DFT results

[BLYP] monoclinic Re2AlGaSi2 in P2_1/m, 2:2 superlattice: hole effective mass (harmonic mean over directions) = 0.279 m_0
[r2SCAN+rVV10] hexagonal BaNiS3 in P6_3/mmc: average volume per atom = 21.2 Å³ per atom
[DFT (LDA)] trigonal Mg2Ag3In in P-3m1 (remark: doubtful: it includes the strain energy of another functional's geometry): formation energy per atom = -0.21 eV/atom
[DFT (r2SCAN)] orthorhombic Sr2InSi in Amm2: density of electronic states g(E) within roughly 0.4 eV on either side of the Fermi level = 0.366 states/eV per atom
[MACE-MPA-0 (machine-learned potential)] monoclinic Pd3CuIn in C2/c: average volume per atom = 15.7 Å³ per atom
[PET-OMat-S (machine-learned potential)] orthorhombic CoNiInSb in Pmn2_1: arithmetic mean of the Voigt and Reuss shear moduli = 42.74 GPa, E_VRH = 113.8 GPa, ω_max(Γ) of the simulation cell = 245.0 cm-1, ν_VRH = 0.331, speed of sound (longitudinal, polycrystalline) = 4.466 km/s, transverse wave speed cT in a polycrystalline solid = 2.244 km/s
[DFT (PBEsol)] orthorhombic Nb2AgRuIr2Cu2 in Pmmm, 1:1 superlattice: formation energy per atom = -0.09 eV/atom
[vdW-DF-cx] orthorhombic Sr2LiAgIn4Sn2 in Amm2, 1:1 superlattice: density of electronic states g(E) within roughly 0.4 eV on either side of the Fermi level = 0.252 states/eV per atom
[r2SCAN+rVV10] SnAt2, 2D sheet, parallel bilayer, At-on-Sn stacking: unit-cell parameter a = 4.533 Å, mean NN distance = 3.263 Å, vertical distance between the top and bottom atoms = 11.18 Å, center-to-center interlayer distance = 7.287 Å
[DFT (r2SCAN)] tetragonal TaVSi4 in P4/nmm, 2:2 superlattice: density of electronic states g(E) within roughly 0.4 eV on either side of the Fermi level = 0.340 states/eV per atom
[DFT (PBEsol)] A-type Lu2O3 in P-3m1: average volume per atom = 12.5 Å³ per atom [observed: Lu2O3 (I213): volume = 13.94 Å³/atom (diffraction)]
[optB88-vdW] monoclinic Ir4In3Pb3 in P2/m, 1:1 superlattice: formation energy per atom = 0.27 eV/atom
[hybrid DFT (HSE06)] rhombohedral Ba2CoGe in R3m (remark: doubtful: it includes the strain energy of another functional's geometry): formation energy per atom = 0.01 eV/atom
[hybrid DFT (HSE06)] rhombohedral ordered In2Se0.5S0.5 in R-3m, 2:2 superlattice: theoretical bandgap = 0.00 eV
[DFT (LDA)] monoclinic MgCu2SnSe2S2 in P2, 1:1 superlattice: average volume per atom = 21.1 Å³ per atom
[SevenNet-l3i5 (machine-learned potential)] CrNi4 in I4/m: average volume per atom = 10.9 Å³ per atom
[DFT (r2SCAN)] orthorhombic CsAuHgTeSe in Aem2, 1:1 superlattice: hole effective mass (harmonic mean over directions) = 0.598 m_0
[PBEsol+DMFT] hexagonal Nb2Ta2AlGa in P-6m2, 1:1 superlattice: theoretical bandgap = 0.00 eV
[PET-MAD-S 1.6 (machine-learned potential)] monoclinic Ba2AgIrS4 in C2/m, 1:1 superlattice: B0 = 45 GPa
[MACE-MPA-0 (machine-learned potential)] Zr4FeCo in I422: average volume per atom = 18.5 Å³ per atom
[OFR2] UAsS in P4/nmm: density of electronic states g(E) within roughly 0.4 eV on either side of the Fermi level = 1.236 states/eV per atom, degree of spin polarisation around EF = 73.41 %, largest atomic spin magnetic moment = 2.178 Bohr magnetons [observed: ordered moment = 1.14 μB (for U, neutron diffraction)]
[DFT (r2SCAN)] trigonal CaSn2S3 in P-3m1: hole effective mass (harmonic mean over directions) = 0.206 m_0
[DFT (r2SCAN)] rhombohedral Ti2Ru3Sb2 in R3m: hole effective mass (harmonic mean over directions) = 0.644 m_0
[EAM (force field)] orthorhombic AuCu2 in Cmcm: average volume per atom = 13.7 Å³ per atom